First-principles data

| Compound | Space group | Case | Theory | Remark | Result | expt. |
|---|---|---|---|---|---|---|
| ordered Zn₀.₅Cd₀.₅CuF₄ | Cmme | - | r²SCAN | - | magnetic moment 0.17 μB/atom | - |
| SnTiS₄ | P-3m1 | (0001) biaxial strain, ε = +0.8% | GW (G₀W₀@PBE) | - | calculated band gap 1.11 eV | - |
| Ta3W2C5 | Immm | -0.5% biaxial strain in the (001) plane | GGA-PBE | - | volume 10.8 Å³/atom | - |
| Mg4Bi2O9 | P-3c1 | - | PET-MAD-S 1.6 (machine-learned potential) | without LO-TO splitting | highest zone-center phonon 651 cm-1 | - |
| NiPtCoFe | Pmmm | - | WC | doubtful: it includes the strain energy of another functional's geometry | formation energy -0.12 eV/atom | - |
| In₃Mg | Pm-3m | - | MACE-MPA-0 (machine-learned potential) | - | bulk modulus 37 GPa | - |
| ordered PbZr₀.₅Ti₀.₅O₃ | Amm2 | - | GGA-PBEsol | - | calculated band gap 2.68 eV | - |
| PtPd | R-3m | same cell size and shape as PdNi | DFT-LDA | - | mean Fermi velocity 4.718 10⁵ m/s | - |
| ordered Co₂Ge₀.₅Si₀.₅ | Pmn2₁ | - | AM05 | doubtful: it includes the strain energy of another functional's geometry | formation energy -0.40 eV/atom | - |
| Sn4Ge7Si | P3m1 | - | GFN1-xTB (tight binding) | - | volume 26.7 Å³/atom | - |
| ZnHgCdS₃ | P3m1 | - | PBE+U | - | calculated smallest direct gap 0.546 eV | - |
| ordered In₀.₅Al₀.₅P | P-4m2 | under uniaxial strain of +0.5% in the [110] direction | MS2 | - | calculated band gap 1.84 eV | In0.5Al0.5P (alloy, F-43m): smallest direct gap 2.61 eV (film, 6e+17 carriers per cm³, p-type cladding layer in laser structure, photoreflectance) |
| Cu₂OS | R-3m | - | GGA-PBE | - | volume 11.9 Å³/atom | - |
| WC-type NbN | P-6m2 | under uniaxial strain of -0.5% in the [0001] direction | MACE-MPA-0 (machine-learned potential) | - | volume 10.9 Å³/atom | unstrained NbN (P-6m2): volume 10.44 Å³/atom (diffraction) |
| ordered In₀.₇₅Ga₀.₂₅P₀.₇₅As₀.₂₅ | R3m | (0001) biaxial strain, ε = +1% | MACE-MPA-0+D3(BJ) (machine-learned potential) | - | volume 25.5 Å³/atom | - |
| SnNiAg₂ | P4/nmm | +3% biaxial strain parallel to (110), zero out-of-plane strain | GGA-PBEsol | - | density of states within about 0.2 eV of the Fermi level 0.504 states/eV per atom; mean in-plane stress, positive in tension 6.245 GPa | - |
| AgAsNF | R3m | - | PBE+D3(BJ) | - | volume 13.5 Å³/atom | - |
| BiCuO₂ | R-3m | - | WC | - | calculated band gap 0.00 eV | - |
| ReRu | Pm-3m | - | r²SCAN | - | magnetic moment 0.53 μB/atom | - |
| MnTaB₄ | R3m | +2% biaxial strain parallel to (0001), zero out-of-plane strain | GGA-PBE | - | density of states within about 0.2 eV of the Fermi level 0.396 states/eV per atom; spin polarisation near the Fermi level 20.41 %; largest spin moment on one atom 1.627 μB | - |
| HgZnSe2 | P3m1 | - | PET-OMat-S (machine-learned potential) | - | volume 27.1 Å³/atom | - |
| TaO₂ | Pbca | - | MACE-MPA-0 (machine-learned potential) | - | volume 10.8 Å³/atom | TaO2 (I41/a): volume 11.31 Å³/atom (diffraction) |
| NiAg | P-6m2 | - | DFT-LDA | - | density 10.55 g/cm³; mean distance to the nearest neighbour 2.640 Å; lattice constant a 2.653 Å; lattice constant c 4.302 Å; mean distance from the Ni site to its 12 nearest neighbours 2.646 Å | - |
| L12 Cu₃Au | Pm-3m | - | GGA-PBEsol | - | density 12.62 g/cm³; mean distance to the nearest neighbour 2.622 Å; lattice constant a 3.709 Å; mean distance from the Au site to its 12 nearest neighbours 2.622 Å | a = 3.75 Å (L1_2) |
| Sr2AlBiO6 | P4/mmm | - | GGA-PBEsol | doubtful | density of states within about 0.2 eV of the Fermi level 0.081 states/eV per atom | - |
| Mg4CdZnO6 | P2/m | - | r²SCAN | - | calculated band gap 3.15 eV | - |
| MgCdPI | P3m1 | - | HSE | - | calculated band gap 1.17 eV | - |
| WSeTe | - | two-dimensional (2D) nanosheet | GGA-PBE | doubtful | electron affinity 3.24 eV | - |
| VCa₂Ge₂O₈ | P4bm | - | r²SCAN | - | largest spin moment on one atom 1.020 μB | - |
| CaPd2Si2 | I4/mmm | at 6 GPa | DFT-LDA | - | volume 16.0 Å³/atom | - |
| TaSnPt2Te8 | P2/m | -0.75% biaxial strain in the (001) plane | rev-vdW-DF2 | - | density of states within about 0.4 eV of the Fermi level 0.575 states/eV per atom; energy relative to the unstrained cell 0.724 meV/atom; mean in-plane stress, positive in tension -0.511 GPa | - |
| NiCoFe₂ | P2/m | under uniaxial strain of +2% in the [010] direction | GGA-PBEsol | - | lattice constant a 2.405 Å; lattice constant b 4.009 Å; lattice constant c 4.576 Å; density 8.720 g/cm³; mean distance to the nearest neighbour 2.405 Å; shortest distance from Ni to its first shell of neighbours 2.405 Å | - |